Calculated properties

hcp Tb in P63/mmc; r2SCANh; atomic volume: 33.3 Å^3/atom [measured: volume 31.97 Å³/atom (diffraction)]
C15 Laves phase CeIr2; HSE06+D3; cell length a: 7.432 Å [measured: a = 7.581 Å (single crystal, single-crystal X-ray diffraction)]
rhombohedral CuFeO2; RPBE (remark: the highest of several in any direction); νLO(Γ): 581 cm^-1
chalcopyrite AgGaTe2; AM05; cell length a: 6.296 Å; unit-cell parameter c: 12.167 Å [measured: a = 6.29 Å (chalcopyrite, X-ray diffraction)]
eitelite Na2Mg(CO3)2; rVV10; C33: 105 GPa; C44: 23.6 GPa; C66: 64.9 GPa
3R-ZrCl2; r2SCAN0; calculated min. direct gap: 2.87 eV
Li2TiGeO5 in P4/nmm, no. 129, r²SCAN-relaxed geometry; r2SCAN with independent particles and HSE06's gap, at long wavelengths; optical index n: 1.83; n_max − n_min: 0.0806
hydrophilite (CaCl2); HSEsol; atomic volume: 27.5 Å^3/atom [measured: volume 28.09 Å³/atom (diffraction)]
Ca2ZnSi2O7 in P-421m; DFT (PBEsol); cell length a: 7.796 Å; unit-cell parameter c: 4.982 Å [measured: a = 7.827, c = 5.014 Å (hardystonite)]
RbCoF3 in Pm-3m, no. 221; HSE06 hybrid DFT; calculated bandgap: 5.12 eV
A15 V3Ga; HSE06+D3; spin moment of vanadium: 1.62 μ_B
NaBa4Sb3O12 in Im-3m, no. 229; r2SCAN0; electronic part of the relative permittivity (εel): 3.62
ThOS in P4/nmm; HSE06 hybrid DFT; calculated bandgap: 2.01 eV [measured: band gap 2.22 eV (single crystal, single-crystal optical absorption)]
rhombohedral Sb2Te3 in R-3m; PET-MAD (a learned potential that was trained on r2SCAN), at its own relaxed structure and not DFT's; E_f: -0.16 eV atom⁻¹ [measured: formation enthalpy -56.5 kJ/mol (rhombohedral, 298 K)]
powellite (CaMoO4); LAK; C33: 136 GPa; C44: 39.8 GPa; C66: 50.1 GPa [measured: C33 126.5 GPa (tetragonal, single crystal, 298 K), C44 36.8 GPa (powellite, single crystal, 298 K), C66 46.1 GPa (single crystal, 293 K)]
rock salt SnTe in Fm-3m, no. 225; AM05; compression modulus: 45 GPa [measured: bulk modulus 43.5 GPa (cubic, 300 K)]